Computed values

| crystal | symmetry | system | theory | remark | result | observed |
|---|---|---|---|---|---|---|
| InGaAl8As10 | P1 | neutral vacant Al site (site 3 of 8), supercell size: 40 atoms | DFT-PBE | - | average nearest-neighbor outward relaxation at the defect site -0.129 Å; maximum host-atom displacement Δr_max 0.224 Å | - |
| Ga2Al4PAs5 | P3m1 | neutral As-on-Ga antisite defect (site 1 of 2), 36 atoms per supercell, pure elements as reference | revPBE | doubtful: it includes the strain energy of another functional's geometry | formation enthalpy 2.12 eV | - |
| CdHgZn2S4 | P3m1 | - | PBE+D4 | - | electron effective mass 0.10 m₀ | - |
| Ga4AlP5 | Imm2 | (100) face, t_film = 7.8 Å | PBE0@PBE | - | computed lowest direct bandgap 2.689 eV | - |
| HfTiGe2 | Amm2 | (010) face, t_film = 7.6 Å | DFT (LDA) | - | workfunction 4.12 eV | - |
| NbSeSBr2 | C2/m | P replacing S, 1-in-6 replacement | DFT-PBE | - | total spin magnetic moment of the cell 1 Bohr magnetons; maximum local spin moment 0.472 Bohr magnetons | - |
| Pt2CuZn | Fm-3m | - | MACE-MPA-0 (machine-learned potential) | - | formation enthalpy -0.36 eV per atom | - |
| MoAlB MAB phase | Cmcm | Pb replacing Al, 1-in-10 replacement | DFT-PBEsol | - | density of electronic states g(E) within roughly 0.4 eV on either side of the Fermi level 0.253 states/eV per atom | - |
| M-type lutetium tantalate | - | (010) face, t_film = 5.4 Å | DFT-PBE | - | CBM depth below vacuum 3.06 eV | - |
| MgAl4 | P-1 | - | EAM (force field) | doubtful | incompressibility 73 GPa | - |
| ZrSSe | P3m1 | - | DFT (LDA) | doubtful: it includes the strain energy of another functional's geometry | formation enthalpy -1.51 eV per atom | - |
| trigonal Te | P3121 | - | PBEsol+D3 | doubtful: the gap is so narrow that the bands may be crossed or inverted | computed lowest direct bandgap 0.127 eV | band gap 0.34 eV (298 K) |
| TaAg | P4/nmm | (001) face, t_film = 18.1 Å | DFT-PBEsol | - | γ_surf 4.11 J m⁻² | - |
| GaAl4As4Sb | R3m | - | PET-MAD-S 1.6 (machine-learned potential) | - | lowest zone-center optical phonon frequency (negative if imaginary) 43.48 cm⁻¹ | - |
| BN | F-43m | - | PET-OMat-S (machine-learned potential) | - | average volume per atom 5.9 Å^3/atom | volume 5.91 Å³/atom (diffraction) |
| Ge3N4 | I-43d | C substituting for N, 1 in 16 | rSCAN | - | total spin magnetic moment of the cell 1 Bohr magnetons; maximum local spin moment 0.269 Bohr magnetons | - |